Calculated properties

| formula | symmetry | system | method | total magnetic moment per atom [μ_B/atom] | experiment |
|---|---|---|---|---|---|
| cubic RhCu | Pm3̄m | - | RPBE | 0.49 | - |
| orthorhombic MgFeSn₂H₆ | Amm2 | - | PBEsol | 0.14 | - |
| cubic MoCo₃ | Pm3̄m | - | LDA | 0.00 | - |
| orthorhombic NbVO₄ | Cmmm | - | revTPSS | 0.33 | - |
| MnFe2Al | I4/mmm | - | rVV10 | 0.00 | MnFe2Al (L2_1, Fm-3m): saturation moment per atom = 0.395 μB |
| Sr2FeO3F | P4/nmm | +1% biaxial strain in the (001) plane | PBEsol | 0.63 | - |
| tetragonal CaCoO₂ | P4/mmm | -1% [100] uniaxial strain | PW91 | 0.45 | - |
| cubic perovskite BaRuO₃ | Pm3̄m | - | PBE | 0.40 | saturation moment per atom = 0.16 μB (3C cubic perovskite) |